Calculated properties

SCAN+rVV10 run on Zr2TiSb in P4/mmm, No. 123 finished: atomic volume = 20 Å3/atom
DFT-HSE06 run on Pd2In3 in P-3m1, No. 164 finished: atomic volume = 20 Å3/atom
PET-OMAD-S (machine-learned potential) run on L10 AuCu, +1% uniaxial strain parallel to [100] finished: atomic volume = 14 Å3/atom [experimental value: unstrained AuCu (P4/mmm): volume = 14.39 Å³/atom (diffraction)]
PET-OMAD-S (machine-learned potential) run on CaSO4 in I41/amd, No. 141 finished: atomic volume = 12 Å3/atom [experimental value: CaSO4 (Cmcm): volume = 12.72 Å³/atom (diffraction)]
DFT-r2SCAN run on LiTiRhGe in F-43m finished: atomic volume = 14 Å3/atom
r2SCAN+rVV10 run on SrCa2LaRh in P4/mmm, No. 123 finished: atomic volume = 37 Å3/atom
DFT-r2SCAN run on CsNO2 in Cm, No. 8 finished: atomic volume = 24 Å3/atom
DFT-PBEsol run on SiSn in R-3m, No. 166 finished: atomic volume = 27 Å3/atom